First-principles data

SevenNet-l3i5+D3(BJ) (machine-learned potential) predicts that C6H16ClIN2Zn [#15] (under an applied pressure of 2 GPa) has a volume of 9.0 Å³/atom. As measured, C6H16ClIN2Zn (C2/c) at ambient pressure has a volume of 10.90 Å³/atom (100 K, diffraction).
PBEsol gives CoHfInPd [#131] a magnetocrystalline anisotropy (positive for an easy axis) of 0.034 meV/atom, a magnetocrystalline anisotropy per volume (positive for an easy axis) of 0.344 MJ/m³ and an orbital moment of the most magnetic element of 0.066 μB.
EAM (force field) predicts that CoAgAl2 [Fm-3m] (remark: without LO-TO splitting) has a top optical phonon of 218 cm-1.
WC gives CuAu-ordered GaP0.5As0.5 [#115] ((001)-plane biaxial strain: +2%) a calculated smallest direct gap of 0.652 eV. Experiment gives GaP0.5As0.5 (alloy, F-43m) a smallest direct gap of 2.04 eV (polycrystal, 1e+17 carriers per cm³, 300 K, electroreflectance).
r2SCAN gives Ca3GeO [Imma] (+1.5% uniaxial strain along [010]) a volume of 21.1 Å³/atom. In experiments on unstrained Ca3GeO (Pm-3m), the volume is 21.14 Å³/atom (diffraction).
SevenNet-0 (machine-learned potential) predicts that B2BaO6Sc [#148] has a bulk modulus of 69 GPa.
r2SCAN gives B6InN4Sb3 [#44] a volume of 12.0 Å³/atom.
WC gives CsCdGaP2 [C2/m] (remark: doubtful) a hole mass (harmonic mean over directions) of 0.836 m_e.
PBEsol+D3(BJ) gives Zn2STe [I-42d] a calculated smallest direct gap of 1.448 eV.
PET-OMat-S (machine-learned potential) predicts that Al2As3In3Sb2 [#44] has a bulk modulus of 49 GPa.
r2SCAN predicts that Ag2AlCu2Ga2InSe4Te4 [#5] ((100)-plane biaxial strain: -1%) has an energy relative to the unstrained cell of 1.631 meV/atom and a mean in-plane stress, positive in tension of -0.943 GPa.
PBEsol predicts that C6HfSi2Ti3 [#156] has an energy of formation of -0.08 eV/atom.
PET-OMat-S (machine-learned potential) gives MgMn5Se6 [#189] (remark: without LO-TO splitting) a top optical phonon of 245 cm-1.
HSE06 gives wurtzite InSb [#186] (remark: doubtful: it includes the strain energy of another functional's geometry) an energy of formation of -0.22 eV/atom. In the lab, InSb (zincblende, F-43m) shows a formation enthalpy of -29.3 kJ/mol (298 K).
PBEsol predicts that InNbPt [#189] has an energy of formation of -0.32 eV/atom.
PET-OMat-S (machine-learned potential) predicts that Ge4Ni2Pd [#166] has an elastic constant C44 of 60.81 GPa, a Poisson's ratio (Hill average) of 0.327, a longitudinal speed of sound in a polycrystal of 4.883 km/s, a transverse speed of sound in a polycrystal of 2.475 km/s and an elastic Debye temperature of 330.3 K.
PBEsol gives CaN2Sn [#129] (at the lattice parameters of CaZrN2) an onset of strong absorption (10 per μm) of 2.367 eV, a reflectance at 589 nm of 25.07 %, a refractive index at 589 nm of 2.973, an extinction coefficient at 589 nm of 0.295, a refractive index at 193 nm of 2.180 and an extinction coefficient at 193 nm of 1.573.
OFR2 predicts that Nb6V [#148] ((0001)-plane biaxial strain: +1.5%) has a density of states within about 0.2 eV of the Fermi level of 1.555 states/eV per atom.
rev-vdW-DF2 gives GeC [P3m1] (-1% biaxial strain in the (0001) plane) a volume of 12.6 Å³/atom.
LDA gives TaMo2Se2Te4 [P3m1] an energy of formation of -0.48 eV/atom.
r2SCAN+D3(BJ) gives C6H5FN2 [#2] (under an applied pressure of 6 GPa) a calculated band gap of 3.40 eV.
PBEsol predicts that CaFeGe2Ir [#119] has a density of states within about 0.2 eV of the Fermi level of 0.708 states/eV per atom, a spin polarisation near the Fermi level of -53.03 % and a largest spin moment on one atom of 0.896 μB.
LDA gives LuO7Si2Y [#5] (remark: doubtful: it includes the strain energy of another functional's geometry) an energy of formation of -3.61 eV/atom.
r2SCAN+SOC predicts that RaMgPH [P3m1] has a mean electron mass of 0.39 m_e.
r2SCAN predicts that Al5Ga2Sb7 [#160] has a lattice constant a of 4.365 Å, a lattice constant c of 74.74 Å, a density of 4.551 g/cm³, a mean distance to the nearest neighbour of 2.669 Å, a shortest distance from Ga to its first shell of neighbours of 2.654 Å and a longest distance from Ga to its first shell of neighbours of 2.669 Å.
MACE-MPA-0 (machine-learned potential) predicts that FeH3 [#221] has a longitudinal speed of sound in a polycrystal of 8.753 km/s, a transverse speed of sound in a polycrystal of 5.162 km/s and an elastic Debye temperature of 1030 K.
r2SCAN gives MnS [#136] (under an applied pressure of 2.5 GPa) a mean electron mass of 1.61 m_e.
HSE06 gives O5TaV [#2] a calculated smallest direct gap of 3.225 eV.
r2SCAN predicts that Pt2Ta [#71] has a volume of 15.8 Å³/atom. As measured, Pt2Ta (Cmcm) has a volume of 15.90 Å³/atom (diffraction).
r2SCAN+D3(BJ) predicts that ordered Al0.25In0.75Se [#8] (0% unlike-species pairs, P1 ordering) (remark: doubtful: a label or description may not fit the structure that was computed) has an energy relative to the Cm order of 8.188 meV/atom.
PBEsol predicts that Co3IrNi2Ru2 [#47] ((001)-plane biaxial strain: -1.5%) has a volume of 11.4 Å³/atom.
HSE06 predicts that HfS3Se5Sn3 [#156] has a calculated smallest direct gap of 1.824 eV.